Calculated properties

compound & space group & system & experiment & method & remark & volume per atom [Å^3/atom] \\
\hline
y-Y$_{2}$Si$_{2}$O$_{7}$ & - & - & volume 12.79 Å³/atom (diffraction) & r2SCAN & - & 13 \\
beta′-AgZn & Pm-3m & +0.75% uniaxial strain along [110] & unstrained AgZn (Pm-3m): volume 15.72 Å³/atom (diffraction) & PBE & doubtful: the k-mesh, or the interpolation on it, may be too coarse & 16 \\
rutile TiO$_{2}$ & P4$_{2}$/mnm & - & volume 10.41 Å³/atom (diffraction) & PBE & - & 11 \\
NaLaSn$_{2}$O$_{6}$ & Fm$\bar{3}$m & - & - & MACE-MPA-0+D3(BJ) (machine-learned potential) & - & 13 \\
SnSi$_{3}$CGe$_{3}$ & Cm & (100) in-plane biaxial strain of +1% & - & PET-OMat-S (machine-learned potential) & - & 20 \\
Fe3GaB & Pm-3m & spins alternating (111) planes & - & PBE & - & 12 \\
SbBN2 & P3m1 & - & - & PBEsol & - & 11 \\
Sc$_{2}$SeTe$_{2}$ & R3m & - & - & PBE+D3(BJ) & - & 27 \\
WMoN$_{2}$ & P$\bar{3}$m1 & (0001) in-plane biaxial strain of -1% & - & MACE-MPA-0 (machine-learned potential) & - & 10 \\
monoclinic Ga$_{2}$Se$_{3}$ & - & - & volume 24.56 Å³/atom (diffraction) & LDA & - & 24 \\
diamond-cubic Ge & Fd-3m & - & volume 22.64 Å³/atom (298 K, diffraction) & SevenNet-0 (machine-learned potential) & - & 24 \\
Ba$_{2}$ZrTiO$_{6}$ & Fm$\bar{3}$m & -1.5% strain applied along the [111] axis & - & CHGNet 0.3.0 (machine-learned potential) & - & 14 \\
Mg$_{5}$S$_{4}$Se & R3m & - & - & PBEsol & - & 23 \\
KFeCl$_{4}$ & P2$_{1}$/c & ferromagnetic (010) planes stacked antiferromagnetically & KFeCl4 (P21): volume 29.37 Å³/atom (293 K, diffraction) & PBEsol & - & 29 \\
BaAu$_{2}$Se$_{2}$ & I4/mmm & - & - & PET-OMat-S (machine-learned potential) & - & 25 \\
IrPt$_{2}$NiSi$_{2}$ & R$\bar{3}$m & at a pressure of 2 GPa & - & PET-MAD-S 1.6 (machine-learned potential) & - & 15 \\
CoCuGeSi & Pmc2$_{1}$ & -2.4% strain applied along the [010] axis & - & PET-OMat-S (machine-learned potential) & - & 13 \\
In$_{3}$AlN$_{4}$ & R3m & (10$\bar{1}$0) in-plane biaxial strain of -2% & - & SevenNet-0 (machine-learned potential) & - & 14 \\
TiS & P$\bar{6}$m2 & -2% strain applied along the [0001] axis & unstrained TiS (R-3m): volume 14.86 Å³/atom (diffraction) & PET-OMAD-S (machine-learned potential) & - & 14 \\
cubic HfO$_{2}$ & Fm$\bar{3}$m & - & volume 11.15 Å³/atom (diffraction) & PET-OMat-S (machine-learned potential) & - & 11 \\
Pt$_{2}$NiCuAl$_{5}$ & P3m1 & at a pressure of 1.5 GPa & - & PBEsol & - & 16 \\
TaAl$_{5}$ & P6$_{3}$22 & - & - & PBE & - & 16 \\
defect chalcopyrite CdAl$_{2}$S$_{4}$ & I$\bar{4}$ & (110) in-plane biaxial strain of +2% & unstrained CdAl2S4 (I-4): volume 22.82 Å³/atom (diffraction) & PBEsol & - & 23 \\
In$_{3}$AlSbAs$_{3}$ & P3m1 & - & - & MS2 & - & 28 \\
Cu$_{4}$BiAs$_{3}$S$_{4}$ & Pm & (001) in-plane biaxial strain of -1.6% & - & SevenNet-l3i5 (machine-learned potential) & - & 21 \\
LaBi$_{2}$Pb & P4/mmm & - & - & r²SCAN+rVV10 & - & 31 \\
Ti$_{2}$NbTa$_{2}$C$_{5}$ & R3m & (10$\bar{1}$0) in-plane biaxial strain of -0.5% & - & PBE & - & 11 \\
stannite-type Cu$_{2}$ZnSnS$_{4}$ & - & (001) in-plane biaxial strain of +1.6% & unstrained Cu2ZnSnS4 (I-4): volume 20.02 Å³/atom (293 K, diffraction) & PBE & - & 21 \\
LaNiSi & I4$_{1}$md & (001) in-plane biaxial strain of -1% & - & MACE-MPA-0 (machine-learned potential) & - & 20 \\
InGa$_{2}$P$_{2}$As & P3m1 & at a pressure of 2 GPa & - & MS2 & - & 22 \\
MnZn3 & Pm-3m & - & volume 14.38 Å³/atom (diffraction) & r2SCAN & not the ground state; doubtful & 14 \\
ScAlO$_{3}$ & C2/m & (001) in-plane biaxial strain of +1.5% & unstrained ScAlO3 (Pnma): volume 9.30 Å³/atom (283 K, diffraction) & PET-OMat-S (machine-learned potential) & - & 11 \\